Simulation summary

- Ti3Pd5 (space group P4/mmm), scandium substitutional on titanium (ScTi) (next to 10 Pd and 4 Ti), substitution level 1/12: PBEsol substitution energy -0.37 eV
- YLuNi2Sb2 (space group P-4m2): r²SCAN+rVV10 hole mass (harmonic mean over directions) 0.222 m_e, energy of mixing from LuNiSb and YNiSb in the F-43m structure 3.52 meV/atom
- AuInSe2 (space group R3m), isolated sheet, 3-layer stack: PBE+D3(BJ) (remark: doubtful) work function 4.49 eV
- 1T-Nb2CS2 (space group P-3m1), sheet, 2 layers: PBE+D3(BJ) density of states within about 0.2 eV of the Fermi level 0.262 states/eV per atom
- PdSe2 (space group Pa-3), (001) surface, 12.7 Å film: LDA work function 5.11 eV [experiment: PdSe2 (puckered pentagonal layered, Pbca): work function 4.88 eV (film, 20 layers, Kelvin probe force microscopy)]
- wurtzite AlP (space group P63mc), (10-10) slab, film thickness 10.0 Å: PET-MAD-S 1.6+D3(BJ) (machine-learned potential) surface energy 1.05 J/m2
- ordered Cd0.5Zn0.5S0.2Te0.8 (space group P1), neutral zinc vacancy (VZn) (site 5 of 5), 40-atom cell, chemical potentials of the pure elements: PBE+D3 (remark: doubtful: it includes the strain energy of another functional's geometry) formation energy 1.81 eV
- Bi3SbTe6, neutral tellurium-on-bismuth antisite defect (TeBi) (site 1 of 3) in a sheet, 20-atom cell, chemical potentials of the pure elements: PBEsol formation energy 1.15 eV
- ZrSnS2Se2 (space group Pm): PET-MAD-S 1.6 (machine-learned potential) (remark: doubtful: it includes the strain energy of another functional's geometry) formation energy -1.04 eV/atom
- PdSeO3 (space group P21/m), isolated sheet, 1 ML: optB88-vdW electron affinity 4.36 eV
- MoWTe4 (space group P-1), neutral Mo vacancy, 24-atom cell, from the pure elements: r2SCAN (remark: doubtful: it includes the strain energy of another functional's geometry) formation energy 3.31 eV
- HfZrO4 (space group P21), (100) surface, 10.1 Å film: PBEsol surface energy 1.88 J/m2